First-principles data

## tetragonal ZnCu2Y5 in I4/mcm, tetragonal
DFT (r2SCAN) results
magnetic polarization J: 0.039 T
spin polarization ratio at the Fermi level: 7 %

## cubic RhVNb6 in Pm-3, cubic
DFT (r2SCAN) results
magnetic polarization J: 0.15 T
spin polarization ratio at the Fermi level: -12 %

## cubic Zn2PtNi in Fm-3m, cubic
DFT (r2SCAN) results
magnetic polarization J: 0.077 T
spin polarization ratio at the Fermi level: 3 %

## LaNpF6 in Imm2
DFT (r2SCAN) results
magnetic polarization J: 0.43 T

## La8RuPd2 in C2/m
DFT (r2SCAN) results
magnetic polarization J: 0.036 T
spin polarization ratio at the Fermi level: 20 %

## Ni2RhCu2 in C2/m
DFT (r2SCAN) results
magnetic polarization J: 0.40 T
spin polarization ratio at the Fermi level: -67 %

## monoclinic Cr5InSe8 in Cm, monoclinic
DFT (r2SCAN) results
magnetic polarization J: 0.57 T

## KSr2NpCl8 in P2/m
r²SCAN+U results
magnetic polarization J: 0.12 T

## triclinic IrNi7Co4 in P-1, triclinic
DFT (r2SCAN) results
magnetic polarization J: 1.17 T
spin polarization ratio at the Fermi level: -61 %

## La3ScSb2 in Immm
r²SCAN+rVV10 results
magnetic polarization J: 0.19 T
spin polarization ratio at the Fermi level: -9 %

## rhombohedral Cu3O2 in R-3m, rhombohedral
DFT (r2SCAN) results
magnetic polarization J: 0.18 T
spin polarization ratio at the Fermi level: -16 %

## orthorhombic InFe2Y in Pmma, orthorhombic
DFT (r2SCAN) results
magnetic polarization J: 0.70 T
spin polarization ratio at the Fermi level: -21 %

## tetragonal Pt12Pd3Ni in P4/mmm, tetragonal
DFT (r2SCAN) results
magnetic polarization J: 0.21 T
spin polarization ratio at the Fermi level: -30 %

## Ba3NiO5 in I4/mcm
r²SCAN+U results
magnetic polarization J: 0.30 T
spin polarization ratio at the Fermi level: -100 %

## Ti2MnFe3 in P63/mmc
DFT (r2SCAN) results
magnetic polarization J: 1.00 T
spin polarization ratio at the Fermi level: 32 %

## tetragonal Ga2ZnRh4Fe in P4/mmm, tetragonal
DFT (r2SCAN) results
magnetic polarization J: 0.50 T
spin polarization ratio at the Fermi level: -9 %

## hexagonal PtMnGe in P-6m2, hexagonal
DFT (r2SCAN) results
magnetic polarization J: 0.99 T
spin polarization ratio at the Fermi level: -29 %
measured: PtMnGe (P-62c): saturation moment per atom = 1.1 μB (powder, 1.8 K, SQUID magnetometry)

## Tl2HgNpI6 in R3
r²SCAN+U results
magnetic polarization J: 0.070 T

## orthorhombic Ce2TlSe6 in Immm, orthorhombic
r²SCAN+rVV10 results
magnetic polarization J: 0.046 T
spin polarization ratio at the Fermi level: 100 %

## tetragonal Ga3Ir4Ni in I4/mmm, tetragonal
DFT (r2SCAN) results
magnetic polarization J: 0.18 T
spin polarization ratio at the Fermi level: -28 %

## cubic CoSe2
DFT (r2SCAN) results
magnetic polarization J: 0.23 T
spin polarization ratio at the Fermi level: 99 %

## tetragonal Al5Ni2Mn in I4/mmm, tetragonal
DFT (r2SCAN) results
magnetic polarization J: 0.30 T
spin polarization ratio at the Fermi level: 2 %

## Y6RhTe2 in P-62m
r²SCAN+rVV10 results
magnetic polarization J: 0.043 T
spin polarization ratio at the Fermi level: -11 %

## monoclinic UYSr2O6 in P21/c, monoclinic
r²SCAN+U results
magnetic polarization J: 0.076 T